With rigid-ion Morse (force field), we obtain for tetragonal ordered Mg0.75Zn0.25O in P4/mmm (-1.5% uniaxial strain along [100]) a V/N of 9 Å^3/atom.

Calculations on trigonal ordered W0.75Mo0.25S0.75Se1.25 in P3m1 (at 4.5 GPa) with r²SCAN+D3(BJ) yield a V/N of 18 Å^3/atom.

With DFT-HSE06, we obtain for hexagonal TaRuCo in P63/mmc (+3% uniaxial strain along [0001]) a V/N of 14 Å^3/atom.

With DFT (LDA), we obtain for triclinic CaMgTl2BrCl5 in P1 (at 4 GPa) a V/N of 23 Å^3/atom.

Calculations on trigonal CGe9Si2 in P3m1 with DFT-r2SCAN yield a V/N of 21 Å^3/atom.

With DFT-HSE06, we obtain for rhombohedral Ta2CAs in R3m a V/N of 14 Å^3/atom.

With PBEsol+D3(BJ), we obtain for SiC in Cmmm (at 6 GPa) a V/N of 14 Å^3/atom. Measurements on SiC (R3m) at ambient pressure find a volume of 10.36 Å³/atom (diffraction).

Calculations on tetragonal CoNi3Ga4Ge4 in I-42m with PET-OMat-S (machine-learned potential) yield a V/N of 15 Å^3/atom.